Simulation summary

Within PET-OMat, Reuss's bound at 300 K, on a structure that the potential relaxed and DFT didn't, rock-salt EuSe (Fm-3m, cubic) is found to have a bulk modulus of 40 GPa. In the lab, EuSe (Fm-3m) shows a bulk modulus of 48 GPa (cubic). Ba2YCu4O8 (Y124) was studied in r2SCAN+rVV10, Reuss's bound, as under hydrostatic pressure, where its bulk modulus equals 119 GPa. Experimentally, it has a bulk modulus of 106 GPa (Birch equation fit to low-pressure data, with B'=39, neutron diffraction under pressure). Within DFT (LDA), zinc-blende BN is found to have a bulk modulus of 403 GPa. As measured, it has a bulk modulus of 400 GPa (cubic). α-WB was studied in MS2, where its bulk modulus equals 368 GPa. Experimentally, it has a bulk modulus of 381 GPa (powder, radial X-ray diffraction in a diamond anvil cell to 36 GPa). Within vdW-DF-cx, rock-salt CrN (Fm-3m, cubic) is found to have a bulk modulus of 269 GPa. Measurements on CrN (Fm-3m) find a bulk modulus of 257 GPa (powder, 300 K, synchrotron X-ray diffraction in a large-volume press). Within AM05, dhcp La (P63/mmc, hexagonal) is found to have a bulk modulus of 25 GPa. Experimentally, it has a bulk modulus of 24.3 GPa (300 K). orthorhombic ZnSb (Pbca, orthorhombic) was studied in DFT-HSE06, where its bulk modulus equals 54 GPa. Experiment gives it a bulk modulus of 54.8 GPa (roughly, at 300 K, from ultrasonic elastic constants). Within LAK, AuGa2 (Fm-3m) is found to have a bulk modulus of 62 GPa. Within PET-OMat, Reuss's bound at 300 K, on a structure that the potential relaxed and DFT didn't, MAX-phase Ti2GeC is found to have a bulk modulus of 144 GPa. As measured, it has a bulk modulus of 211 GPa (MAX phase). sphene (CaTiSiO5) (C2/c, monoclinic) was studied in revPBE+D3, Reuss's bound, as under hydrostatic pressure, where its bulk modulus equals 124 GPa. Experimentally, it has a bulk modulus of 131.4 GPa (titanite A2/a, isothermal, high-pressure A2/a phase, fit to data above 3.6 GPa, K' fixed at 4, high-pressure X-ray diffraction). Within B3LYP, perovskite KNiF3 is found to have a bulk modulus of 79 GPa. When it is measured, the bulk modulus is 85.1 GPa (adiabatic). hedenbergite (CaFeSi2O6) was studied in revPBE, where its bulk modulus equals 90 GPa. As measured, CaFeSi2O6 (C2/c) has a bulk modulus of 118 GPa (single crystal, single-crystal X-ray P-V data to 9.97 GPa). Within HSE06+D3, calcite-type ZnCO3 is found to have a bulk modulus of 138 GPa. Measurements on ZnCO3 (R-3c) find a bulk modulus of 124 GPa (compression equation of state). antigorite (Mg48Si34O85(OH)62) was studied in LDA, Reuss's bound, as under hydrostatic pressure, where its bulk modulus equals 73 GPa. Within DFT-r2SCAN, rock-salt AgCl is found to have a bulk modulus of 50 GPa. Experiment gives it a bulk modulus of 43.9 GPa. reedmergnerite (NaSi3BO8) (on the r2SCAN structure) was studied in RPA (remark: Reuss's bound; on PBEsol's orbitals, and not r²SCAN's; only a stand-in for this quantity), where its bulk modulus equals 66 GPa. In the lab, it shows a bulk modulus of 68.7 GPa (triclinic feldspar, B ordered in T1o, high-pressure powder X-ray diffraction). Within r2SCAN0, kosmochlor (NaCrSi2O6) is found to have a bulk modulus of 141 GPa. In experiments on NaCrSi2O6 (C2/c), the bulk modulus is 134 GPa (with a fitted pressure derivative of 2.0, by high-pressure x-ray diffraction, on a single crystal). Within optB88-vdW, under hydrostatic pressure, Mn3O4 (I41/amd, tetragonal) is found to have a bulk modulus of 126 GPa. In the lab, it shows a bulk modulus of 137.4 GPa. zinc-blende CdSe (F-43m) was studied in BEEF-vdW, where its bulk modulus equals 41 GPa. Experiment gives CdSe (P63mc) a bulk modulus of 55 GPa. Within revPBE+D3, under hydrostatic pressure, scheelite-type BaMoO4 (I41/a, tetragonal) is found to have a bulk modulus of 57 GPa. Measurements on it find a bulk modulus of 56 GPa (scheelite, high-pressure synchrotron powder X-ray diffraction). Within RPBE, malayaite (CaSnSiO5) is found to have a bulk modulus of 100 GPa. α-As2Te3 (C2/m) was studied in MS2, Reuss's bound, as under hydrostatic pressure, where its bulk modulus equals 19 GPa. When it is measured, the bulk modulus is 24 GPa (powder, high-pressure X-ray diffraction). CsCl-type CsBr was studied in DFT-PBE, where its bulk modulus equals 12 GPa. In the lab, it shows a bulk modulus of 15.7 GPa (B2 (CsCl-type)). Within DFT-r2SCAN, Bi12SiO20 (I23, cubic) is found to have a bulk modulus of 63 GPa. In the lab, Bi12SiO20 (I23) shows a bulk modulus of 63 GPa (powder, synchrotron X-ray diffraction under pressure).